Computed values

* jacutingaite (Pt2HgSe3): PBEsol volume 20.7 Å³ per atom [experiment: Pt2HgSe3 (C2/m): volume = 23.82 Å³/atom (diffraction)]
* β-gallium(III) nitride: PBE volume 11.8 Å³ per atom [experiment: GaN (P63mc): volume = 11.52 Å³/atom (diffraction)]
* manganese germanide MnGe2 (Fmmm): PET-OMat-S (machine-learned potential) (remark: not the ground state) volume 14.8 Å³ per atom
* ordered Si0.5Ge0.5 (Pm): PBEsol volume 21.3 Å³ per atom
* delta-Ni5Ga3, +1% [100] uniaxial strain: PBE volume 12.0 Å³ per atom [experiment: unstrained Ni5Ga3 (Cmmm): volume = 11.92 Å³/atom (diffraction)]
* rubidium nickel aluminum fluoride RbNiAlF6 (Imma): PBE+U volume 14.4 Å³ per atom
* ordered Ga0.5Al0.5N (R-3m): r²SCAN volume 8.8 Å³ per atom
* HfMoWTiO8 (Pm): PET-OMat-S (machine-learned potential) volume 12.2 Å³ per atom
* zeta-FeZn13, (001)-plane biaxial strain: +1%: MACE-MPA-0 (machine-learned potential) volume 14.7 Å³ per atom [experiment: unstrained FeZn13 (C2/m): volume = 14.66 Å³/atom (293 K, diffraction)]
* Ta2NbPS10 (Pmm2): SevenNet-l3i5 (machine-learned potential) volume 22.7 Å³ per atom
* cubic CABB, -2.25% [111] uniaxial strain: PBEsol volume 34.8 Å³ per atom
* HfSn2SiO8 (Pmmm), (001)-plane biaxial strain: -2%: r²SCAN volume 10.8 Å³ per atom